CdSnS₂ (C2/m) was studied in HSEsol, where its computed band gap Eg equals 0.18 eV.
Within DFT-HSE06, LuSb₂O₄Cl (P4/mmm) (+2.4% (100) biaxial strain) is found to have a computed band gap Eg of 1.82 eV.
When unstrained CdSe (wurtzite, P63mc) is measured, the band gap is 1.73 eV. Within HSE12, CdSe (Fm-3m) (+2% biaxial strain in the (001) plane, other dimensions held) (remark: doubtful) is found to have a computed band gap Eg of 0.75 eV.
Within DFT-HSE06, ZrPt3Si2 (P6/mmm) is found to have a computed band gap Eg of 0.00 eV.
Within DFT (LDA), BiSAt (P21/m) (+1.5% uniaxial strain along [100]) is found to have a computed band gap Eg of 1.22 eV.
Fe₂O₅ (C2/m) was studied in HSE03 (remark: not the ground state), where its computed band gap Eg equals 0.00 eV.
Pt2Ag5 (C2/m) was studied in DFT-HSE06, where its computed band gap Eg equals 0.00 eV.
As measured, unstrained SiC (6H, P63mc) has a band gap of 3.05 eV (approximate). 27R-SiC (R3m) (+1.5% uniaxial strain along [1-100]) was studied in r2SCAN0, where its computed band gap Eg equals 3.81 eV.
Within WC, Ru3RhAu4 (C222) is found to have a computed band gap Eg of 0.00 eV.
RhCu3 (I4/mmm) was studied in optB88-vdW, where its computed band gap Eg equals 0.00 eV.
Measurements on SrSnO3 (Pnma) find an optical gap of 4.1 eV (roughly, an indirect gap, at an unstated temperature). SrSnO3 (R-3c) was studied in SOGGA11-X, where its computed band gap Eg equals 5.60 eV.
Sc₂ZnSi₂ (P4/mbm) was studied in DFT-r2SCAN, where its computed band gap Eg equals 0.00 eV.
Within WC, MgZn3Sn4As8 (P1) is found to have a computed band gap Eg of 0.00 eV.
Within DFT-PBEsol, Ga4PSb3 (Amm2) is found to have a computed band gap Eg of 0.00 eV.
Cs2SrCaCl6 (Fm-3m) was studied in DD-RSH-CAM, where its computed band gap Eg equals 8.51 eV.
B2 RhMg was studied in DFT-PBEsol, where its computed band gap Eg equals 0.00 eV.
Cs₂GeF₂Cl₄ (I4/mmm) (at 4 GPa) was studied in DFT-r2SCAN, where its computed band gap Eg equals 3.15 eV.
Within HISS+SOC, Cd₂Zr₃O₈ (C2/m) (-2.4% [001] uniaxial strain, lateral dimensions fixed) is found to have a computed band gap Eg of 5.87 eV.
LaYNi₈Ge₂ (Immm) was studied in optB88-vdW, where its computed band gap Eg equals 0.00 eV.
Within B3LYP, Mg₂CdZnO₄ (P4mm) (-3% (001) biaxial strain) is found to have a computed band gap Eg of 2.08 eV.
Within r2SCAN0+SOC, Na₂AuPO₄ (I4̄2m) (with the lattice vectors of Na₂AgPO₄) is found to have a computed band gap Eg of 2.81 eV.
Sr₂LiSi (Amm2) was studied in rev-vdW-DF2, where its computed band gap Eg equals 0.00 eV.
Experiment gives CaSiN2 (orthorhombic, Pbca) an optical gap of 4.16 eV (approximate value, diffuse reflection spectrum). CaSiN₂ (I4̄2d) was studied in evGW0@r2SCAN, where its computed band gap Eg equals 6.08 eV.
LaIr₂Zn₂ (I4/mmm) was studied in DFT-HSE06, where its computed band gap Eg equals 0.00 eV.